First-principles data

compound, space group, case, functional, remark, result, experiment
LiCu3TiTe4, "P-43m, cubic", -, BEEF-vdW, -, calculated maximum gap around the Fermi energy 0.987 eV; calculated HOMO-LUMO gap 0.987 eV, "band gap = 1.34 eV (powder, diffuse reflectance)"
Zr2FePd, "P4/mmm, tetragonal", -, r2SCAN meta-GGA, -, volume per atom 17.6 Å³/atom, -
MnPdP, "P4/nmm, tetragonal", "(100) face, 3.6 Å thick layer", DFT (PBEsol), -, DOS spin polarization near EF -34.64 %; maximum atom-resolved spin moment 3.305 μ_B, -
Pt2PdGe, Fmmm, -, DFT (PBEsol), -, electronic density of states near the Fermi level (within about 0.4 eV) 0.344 states/eV per atom, -
LaTaGe, "P4/nmm, tetragonal", "(100) face, 10.1 Å thick layer", DFT (PBEsol), -, specific surface energy 1.67 J/m², -
SrLaCu2As2, "P-3m1, trigonal", -, HSE06 hybrid DFT, doubtful: it includes the strain energy of another functional's geometry, enthalpy of formation -1.02 eV per atom, -
tungsten telluride (WTe2), -, "Se_Te defect in a sheet, 12.5% Se substitution", HSE06 hybrid DFT, doubtful, electron affinity χ 3.55 eV, -
MgAl2Te4, "Ama2, orthorhombic", -, r2SCAN meta-GGA, -, enthalpy of formation -0.68 eV per atom, -
Cr3Ge, "Pm-3n, cubic", "Sn_Ge defect, substitution level 1/8", r2SCAN meta-GGA, -, energy of substitution 1.80 eV, -
zinc telluride (ZnTe), -, "W_Zn defect, substitution level 1/16", MN15, -, calculated HOMO-LUMO gap 2.334 eV, -
ZrAg2In, "P4mm, tetragonal", "(110) face, 6.8 Å thick layer", MS-PBEl, doubtful: it includes the strain energy of another functional's geometry, specific surface energy 1.08 J/m², -
Ti4Ir4Si3Ge, "Pm, monoclinic", -, SevenNet-l3i5 (machine-learned potential), -, mixing enthalpy with respect to Pnma TiIrSi and Pnma TiIrGe -1.685 meV/atom, -
K2MgSnTe4, I-42m, -, HLE17, -, hole eff. mass (directional harmonic avg.) 0.817 mₑ, -
PrZn3P3, "P6_3/mmc, hexagonal", "Sr_Pr defect, substitution level 1/6", DFT (PBEsol), -, lattice parameter a 3.979 Å; unit-cell parameter c 19.60 Å; average nearest-neighbor distance at the 6-coordinate dopant site 2.924 Å; per-atom volume change ΔV/V0 0.417 %, -
Nb2CoSi2, "C2/m, monoclinic", "(001) face, 15.9 Å thick layer", r2SCAN meta-GGA, -, E_vac − EF 3.87 eV, -
Hf2TiVO8, Pmmm, "neutral O vacancy (next to 2 Hf and 1 V), 36-atom cell, from the pure elements", DFT (PBEsol), -, energy of formation 5.30 eV, -
K2MgGeSe4, "I-42m, tetragonal", "(001) face, 10.0 Å thick layer", TM, -, electron affinity χ 4.64 eV, -
LiAgBi2ZrO4Se2, "I-4m2, tetragonal", -, r2SCAN0, -, calculated band-gap energy 2.57 eV, -
WMo2VSe8, "Pmm2, orthorhombic", "Mo_i (q = 0) defect, 24-atom supercell", GFN1-xTB (tight binding), "doubtful: the cells may differ in a second way, such as a distortion that only some of them made, so their differences needn't come from the stated change", electronic density of states near the Fermi level (within about 0.4 eV) 0.718 states/eV per atom, -
In2SnGeTe4, "P2/m, monoclinic", -, rev-vdW-DF2, -, electronic density of states near the Fermi level (within about 0.4 eV) 0.433 states/eV per atom; G_VRH 15.43 GPa; E_VRH 41.17 GPa; isotropic Poisson ratio (VRH) 0.334, -
BaSr4Ca, "P4/mmm, tetragonal", "(110) face, 13.3 Å thick layer", BEEF-vdW, "doubtful: the cells may differ in a second way, such as a distortion that only some of them made, so their differences needn't come from the stated change", E_vac − EF 2.78 eV, -
ScAsO3, "R3m, rhombohedral", "Si_As defect, substitution level 1/7", r2SCAN meta-GGA, -, cell spin magnetic moment 1 μ_B; maximum atom-resolved spin moment 0.291 μ_B, -
PbCdSn2Se4, "P2/m, monoclinic", -, vdW-DF2, -, calculated HOMO-LUMO gap 0.000 eV, -
CsK3Sc4Te8, Imm2, -, r2SCAN meta-GGA, -, calculated band-gap energy 1.18 eV, -
MgTi2Ga2, P4/mbm, -, PET-MAD-S 1.6 (machine-learned potential), -, enthalpy of formation -0.35 eV per atom, -
Mg2SeI2, -, "Sb_Se defect in a sheet, substitution level 1/7", WC, -, ionization potential (IP) 5.55 eV, -
Ti3B4, "Immm, orthorhombic", "(100) face, 6.0 Å thick layer", MS-PBEl, -, E_vac − EF 3.88 eV, -
SrTiSi2O7, "Cmcm, orthorhombic", "Fe_Si defect, substitution level 1/8", HSE06 hybrid DFT, -, lattice parameter a 5.346 Å; lattice constant b 14.69 Å; unit-cell parameter c 7.142 Å; average nearest-neighbor distance at the 4-coordinate dopant site 1.756 Å; per-atom volume change ΔV/V0 1.564 %, -
Ca2Pt3CuAl4, P-4m2, -, HSEsol, -, electronic density of states near the Fermi level (within about 0.4 eV) 0.407 states/eV per atom, -
titanium disilicide (TiSi2), "P3_212, trigonal", "As_Ti defect, substitution level 1/9", r2SCAN meta-GGA, -, electronic density of states near the Fermi level (within about 0.4 eV) 0.386 states/eV per atom, -
ScV2, "I4/mmm, tetragonal", "(101) face, 9.0 Å thick layer", PET-MAD-S 1.6 (machine-learned potential), -, specific surface energy 2.03 J/m², -
LaPdAlGaGe, C2, -, r2SCAN meta-GGA, -, volume per atom 19.7 Å³/atom, -